First-principles data

Compound; Symmetry; Case; Method; Remark; Result; measured
AuCrTe2; No. 164; -; DFT-PBEsol; -; net magnetic moment μ 0.79 μB/atom; -
Mg3Au; P63/mmc; on the lattice of Mg3Ir; DFT-PBE; doubtful; density of electronic states g(E) within roughly 0.2 eV on either side of the Fermi level 0.295 states/eV per atom; -
In2GaAl3P6; No. 8; -; PET-MAD-S 1.6 (machine-learned potential); -; E_form -0.56 eV atom⁻¹; -
Pb3SnSeTe3; No. 123; +1% uniaxial strain along [110], other dimensions held; GFN1-xTB (tight binding); -; "E_strain 2.660 meV atom⁻¹; uniaxial stress (tension positive) 3.022 GPa"; -
SnCSi2O8; No. 156; at 6 GPa; DFT-PBEsol; -; computed minimum direct energy gap 3.090 eV; -
HgSnBi2; No. 160; -; LDA+SOC; -; computed electronic band gap 0.00 eV; -
hexagonal diamond elemental silicon; No. 194; -; DFT-PBEsol; -; computed electronic band gap 0.29 eV; band gap 1.2 eV (4-layer polytype, optical transmission)
L12 LuAl3; No. 221; -; PBE+D4; -; Fermi-surface average of vF 7.074 10⁵ m/s; -